First-principles data

Formula & Symmetry & Case & Theory & Remark & Result & lab value \\
\hline
sodium aurate & Cmcm, #63 & substitutional Co impurity at the Au site ($\mathrm{Co_{Au}}$), 1/8 substitution & DD-RSH-CAM & - & computed largest eigenvalue gap in the neighborhood of the Fermi level 4.476 eV; computed HOMO-LUMO energy gap ΔE$_{HL}$ 4.476 eV; net spin magnetic moment per cell 2 μB; maximum spin magnetic moment on a single atom 2.099 μB & - \\
Ba$_2$CdSb$_2$ & Cmc2$_1$, #36 & - & HSE06 & - & computed largest eigenvalue gap in the neighborhood of the Fermi level 1.059 eV; computed HOMO-LUMO energy gap ΔE$_{HL}$ 1.059 eV & - \\
Ag$_2$ZnSiS$_4$ & Pc, #7 & - & HSE06 & - & computed largest eigenvalue gap in the neighborhood of the Fermi level 2.928 eV; computed HOMO-LUMO energy gap ΔE$_{HL}$ 2.928 eV & optical gap = 3.28 eV \\
Y$_6$RuI$_{10}$ & P$\bar{1}$, #2 & neutral Ar interstitial ($\mathrm{Ar_{i}}$), supercell of 34 atoms & HSE06 & - & computed largest eigenvalue gap in the neighborhood of the Fermi level 1.604 eV; computed HOMO-LUMO energy gap ΔE$_{HL}$ 0.640 eV & - \\
Na$_2$MgC$_2$O$_6$ & R$\bar{3}$, #148 & neutral Mg vacancy ($\mathrm{V_{Mg}}$), supercell of 44 atoms & r2SCAN & - & computed largest eigenvalue gap in the neighborhood of the Fermi level 5.255 eV; computed HOMO-LUMO energy gap ΔE$_{HL}$ 0.000 eV & - \\
MoZnInF$_6$ & P312, #149 & - & HSE06 & - & computed largest eigenvalue gap in the neighborhood of the Fermi level 3.756 eV; computed HOMO-LUMO energy gap ΔE$_{HL}$ 3.756 eV; maximum spin magnetic moment on a single atom 2.002 μB & - \\
CsAlTe2 & I4/mcm & Si substituting for Al, 1 in 8 & r²SCANh & - & computed largest eigenvalue gap in the neighborhood of the Fermi level 1.368 eV; computed HOMO-LUMO energy gap ΔE$_{HL}$ 0.673 eV; net spin magnetic moment per cell 0.999 μB; maximum spin magnetic moment on a single atom 0.153 μB & - \\
ordered Si$_{0.5}$Ge$_{2.5}$N$_4$ & Pm, #6 & neutral Si antisite on the Ge site ($\mathrm{Si_{Ge}}$) (site 2 of 5), supercell of 28 atoms & HSEsol & - & computed largest eigenvalue gap in the neighborhood of the Fermi level 4.070 eV; computed HOMO-LUMO energy gap ΔE$_{HL}$ 4.070 eV & - \\
LiLa2FeO6 & R-3 & Br substituting for Fe, 1 in 4 & HISS & not the ground state & computed largest eigenvalue gap in the neighborhood of the Fermi level 1.467 eV; computed HOMO-LUMO energy gap ΔE$_{HL}$ 1.467 eV; net spin magnetic moment per cell 9 μB; maximum spin magnetic moment on a single atom 2.865 μB & - \\
Mn2V2O7 & P-1 & - & HSE06 & - & computed largest eigenvalue gap in the neighborhood of the Fermi level 1.663 eV; computed HOMO-LUMO energy gap ΔE$_{HL}$ 1.663 eV; maximum spin magnetic moment on a single atom 4.278 μB & Mn2V2O7 (alpha, triclinic, P-1): ordered moment = 5.19 μB (single crystal, for Mn, 4 K, single-crystal neutron diffraction refinement); Mn2V2O7 (beta, monoclinic thortveitite-like, C2/m): band gap = 1.75 eV (powder, UV-vis diffuse reflectance) \\
AgInSSe & I2$_1$2$_1$2$_1$, #24 & - & HSE06 & - & computed largest eigenvalue gap in the neighborhood of the Fermi level 1.254 eV; computed HOMO-LUMO energy gap ΔE$_{HL}$ 1.254 eV & - \\
AuSbOS & P2$_1$, #4 & - & HSE06 & - & computed largest eigenvalue gap in the neighborhood of the Fermi level 2.394 eV; computed HOMO-LUMO energy gap ΔE$_{HL}$ 2.394 eV & - \\
ordered YSc$_{0.5}$Al$_{0.5}$N$_2$ & I$\bar{4}$, #82 & - & PBEsol & - & computed largest eigenvalue gap in the neighborhood of the Fermi level 2.110 eV; computed HOMO-LUMO energy gap ΔE$_{HL}$ 2.110 eV & - \\
Zn$_3$SbI$_3$ & Pm, #6 & - & HLE16 & - & computed largest eigenvalue gap in the neighborhood of the Fermi level 1.793 eV; computed HOMO-LUMO energy gap ΔE$_{HL}$ 1.793 eV & - \\
ordered Cd$_{0.8}$Zn$_{0.2}$Se$_{0.2}$Te$_{0.8}$ & Cm, #8 & neutral Te vacancy ($\mathrm{V_{Te}}$) (site 2 of 4), supercell of 30 atoms & r²SCAN+rVV10 & - & computed largest eigenvalue gap in the neighborhood of the Fermi level 1.551 eV; computed HOMO-LUMO energy gap ΔE$_{HL}$ 1.551 eV & - \\
ordered In$_{0.2}$Ga$_{0.2}$Al$_{0.6}$N & Cm, #8 & - & HISS & - & computed largest eigenvalue gap in the neighborhood of the Fermi level 3.953 eV; computed HOMO-LUMO energy gap ΔE$_{HL}$ 3.953 eV & - \\